Computed values

DFT (r2SCAN) gives LaTaNbAu2 (I-4m2) a mean nearest-neighbor separation of 2.884 Å, a lattice parameter a of 3.965 Å, a c of 13.92 Å and an average distance from the Au site to its 5 nearest neighbors of 2.856 Å.

HSE06+D3(BJ) predicts that As4Se4Br3Cl (Cm) has a computed E_g (direct) of 1.711 eV.

DFT (r2SCAN) gives mercury telluride (P42/mnm) ((001)-plane biaxial strain: +1%) a mean atomic volume of 38.0 Å^3/atom. Measurements on unstrained HgTe (F-43m) find a volume of 34.01 Å³/atom (diffraction).

LAK predicts that Mg6AlGe (P4/mmm) has a mean atomic volume of 20.1 Å^3/atom.

r2SCAN+rVV10 predicts that mercury(II) cyanamide (P21/c) (ε_[001] = +2.4%, uniaxial) (remark: without LO-TO splitting) has a highest Γ-point phonon frequency of 2101 cm-1.

DFT (PBEsol) predicts that CaMgSe2 (P4/mmm) has a largest normal-mode wavenumber at the simulation cell's Brillouin-zone center of 240.9 cm-1 and a mixing energy relative to MgSe and CaSe in the Fm-3m structure of 57.48 meV atom⁻¹.

SevenNet-l3i5+D3(BJ) (machine-learned potential) gives CsCl-type rubidium hydride a mean atomic volume of 23.0 Å^3/atom. As measured, RbH (Fm-3m) has a volume of 27.50 Å³/atom (diffraction).

hybrid DFT (HSE06) gives In2Al2PAs3 (P3m1) (under biaxial strain of +2.4% in the (10-10) plane, other dimensions fixed) a computed energy band gap of 1.11 eV.